DFT results

Compound	Symmetry	System	Method	Remark	Work function [eV]	measured
YMoSe3	P3m1	free-standing 2D crystal, 2L	PBE+rVV10L	doubtful	5.96	-
GeTe	-	Ga substituting for Ge in a sheet, 5.56% Ga	GGA-PBEsol	-	4.15	-
Sc2YN3	I4/mmm	(110) surface, 9.3 Å film	GGA-PBEsol	-	3.26	-
Ru3Co(100) surface	Imm2	t_film = 5.3 Å	GGA-PBEsol	-	4.59	-
PbGe(110) surface	F-43m	t_film = 13.7 Å	GGA-PBE	-	4.27	-
PtCoGeSi(110) surface	P4mm	t_film = 9.3 Å	GGA-PBEsol	-	5.01	-
Y2AlSnSi2(010) surface	C2/m	t_film = 4.2 Å	GGA-PBEsol	-	3.35	-
Ti2GaAl(110) surface	Pmmm	t_film = 9.3 Å	LDA	-	4.52	-
MnFeAl2Sn2	P-4m2	(001) surface, 12.0 Å film	GGA-PBE	-	4.38	-
VGeO4(010) surface	Cmmm	t_film = 9.7 Å	GGA-PBE	-	5.42	-
Li2AgGe(110) surface	Fm-3m	t_film = 4.4 Å	r²SCAN	-	3.22	-
SnGeBi4Te8	Cm	free-standing 2D crystal, 2L	rev-vdW-DF2	doubtful	5.34	-
RuGe	Pm-3m	(110) surface, 12.7 Å film	GGA-PBEsol	-	4.95	-
NaTl	-	(001) thin film, thickness ≈ 8 Å, Mg substituted for the outermost Na	GGA-PBEsol	-	3.68	-
Ce2NAs	R-3m	(11-20) surface, 7.5 Å film	r²SCAN	-	2.57	-
WMoReS6	Cm	free-standing 2D crystal, 2L	r²SCAN+D3(BJ)	-	4.33	-
fcc Rh(111) surface	-	t_film = 6.5 Å	GGA-PBE	-	5.03	work function = 5.46 eV (single crystal, (111) face, recommended value from a review of measurements)
CoPtAuCu(110) surface	Pmm2	t_film = 8.9 Å	GGA-PBEsol	-	5.13	-
W2MoGe3Si3(010) surface	Cm	t_film = 9.3 Å	GGA-PBEsol	-	4.37	-
TiPtNiAl3(010) surface	Amm2	t_film = 5.8 Å	r²SCAN	-	4.52	-
CaNi2As2	I4/mmm	(100) surface, 8.2 Å film	LDA	-	4.08	-
δ1-MoN(11-20) surface	-	t_film = 7.2 Å	GGA-PBE	-	4.33	MoN (phase not stated): work function = 5.33 eV (capacitor top electrode material)
Ti2CoCuSb2(11-20) surface	R3m	t_film = 6.3 Å	revPBE	-	4.11	-
C	Fmmm	free-standing 2D crystal, 3L	rev-vdW-DF2	doubtful	4.45	C (bilayer graphene, P63/mmc): work function = 4.69 eV (few layers, 2 layers, 300 K, scanning Kelvin probe microscopy)
CaBi2(001) surface	Cmcm	t_film = 6.8 Å	revPBE+D3(BJ)	-	3.85	-
TiMo(100) surface	Cmmm	t_film = 11.1 Å	LDA	-	3.29	-
TaS2	-	point defect Vac_S^0 in a sheet, 36 atoms/cell	GGA-PBEsol	-	5.72	-
MoReS2Se2	Cm	free-standing 2D crystal, 2L	PBE+D3(BJ)	doubtful	4.54	-
delafossite PtCoO2(11-20) surface	-	t_film = 8.4 Å	PBE+U	-	4.67	-
SnGe	-	(100) thin film, thickness ≈ 11 Å, Pb substituted for the outermost Sn	GGA-PBEsol	-	3.99	-
Pb3SiC2	-	point defect Pb_Si^0 in a sheet, 24 atoms/cell	RPBE	doubtful	3.79	-
LaCu2(10-11) surface	P6/mmm	t_film = 13.2 Å	PBE+D3(BJ)	-	3.15	-